B2NP in P3m1 (+1% uniaxial strain along [1-100]) was studied in r²SCAN, where its mean atomic volume equals 9 Å3/atom. Within r²SCAN, anatase-type SnO2 is found to have a mean atomic volume of 14 Å3/atom. In experiments on SnO2 (P42/mnm), the volume is 11.91 Å³/atom (diffraction). InBP2 in R3m was studied in LDA, where its mean atomic volume equals 17 Å3/atom. Within MACE-MPA-0 (machine-learned potential), BaSrTi2O6 in Fm-3m (+0.75% biaxial strain in the (111) plane) is found to have a mean atomic volume of 13 Å3/atom. Ga2VSc in Pmmm was studied in MACE-MPA-0 (machine-learned potential), where its mean atomic volume equals 16 Å3/atom. Ni2Pd in P-6m2 was studied in GGA-PBEsol, where its mean atomic volume equals 12 Å3/atom. Cs2SnGeI6 in P4/m was studied in PET-OMAD-S (machine-learned potential), where its mean atomic volume equals 42 Å3/atom. Within GGA-PBE, ordered CdS0.25Se0.25Te0.5 in Pm is found to have a mean atomic volume of 32 Å3/atom.